PBEsol run on KTlHfF6 [P312] (remark: without LO-TO splitting) finished: ω_max(Γ) = 563 cm⁻¹
r2SCAN+SOC run on La2Ru4ZnSn3 [P-4m2], on the lattice of La2Ru4ZnGe3 finished: density of states within about 0.2 eV of the Fermi energy = 0.430 states/eV per atom
PBEsol run on Cs2PtCl2Br2 [Pmm2] (remark: without LO-TO splitting) finished: ω_max(Γ) = 314 cm⁻¹
r2SCAN run on orthorhombic Nb3Cu2AuZn6 intermetallic [Cmmm, no. 65] finished: ρ_calc = 9.345 g/cc, ⟨dNN⟩ = 2.630 Å, cell parameter a = 3.984 Å, b-axis lattice constant = 12.02 Å, c = 7.387 Å, average bond length from Cu to its 12 closest atoms = 2.673 Å
r2SCAN+D3(BJ) run on C2Cl4S2 [P21/c], at 1.5 GPa finished: volume per atom = 20 Å^3/atom
PET-MAD-S 1.6 (machine-learned potential) run on ZrAuCu4 [F-43m], -1.6% biaxial strain in the (111) plane finished: strain energy = 6.066 meV/atom, mean biaxial stress (tension positive) = -4.557 GPa
rSCAN run on Fr2K4I4BrCl [Cm] finished: me* = 0.37 m0
r2SCAN+SOC run on monoclinic hafnium zirconium sulfide (Hf3Zr5S4) [Cm, no. 8] (remark: doubtful: it includes the strain energy of another functional's geometry) finished: ΔH_mix relative to Zr2S (P-3m1) and Hf2S (P-3m1) = 3.144 meV/atom
LDA run on tetragonal CsLi2TeBr [I4mm, no. 107] finished: E_form = -1.4 eV/atom
PET-OMat-S+D3(BJ) (machine-learned potential) run on ZrSn2S3Se3 [P3m1] finished: E_form = -0.8 eV/atom
HISS run on rhombohedral Ga5P3Sb2 [R3m, no. 160], +3% equibiaxial strain in (11-20), other strain components zero finished: calculated energy band gap = 0.3 eV
SOGGA run on tetragonal potassium copper oxide (KCuO) [I4/mmm, no. 139] finished: volume per atom = 19 Å^3/atom [measured: volume 19.82 Å³/atom (diffraction)]
PBEsol run on CsHS [R3m] finished: maximum zone-centre phonon frequency ω_max of the modelled cell = 2577 cm⁻¹
HSE06 run on rhombohedral BaMgC2O6 [R-3, no. 148] (remark: without LO-TO splitting) finished: ω_max(Γ) = 1491 cm⁻¹
LDA run on orthorhombic strontium lead oxide (Sr2PbO4) [Pbam, no. 55] (remark: doubtful: it includes the strain energy of another functional's geometry) finished: E_form = -2.5 eV/atom [measured: formation enthalpy -1565 kJ/mol (powder, 298.15 K, isoperibol solution calorimetry in 6M HCl)]
rev-vdW-DF2 run on tetragonal gallium telluride (Ga2Te3) [I4_1md, no. 109], (001) plane strained biaxially by +1.5% finished: volume per atom = 37 Å^3/atom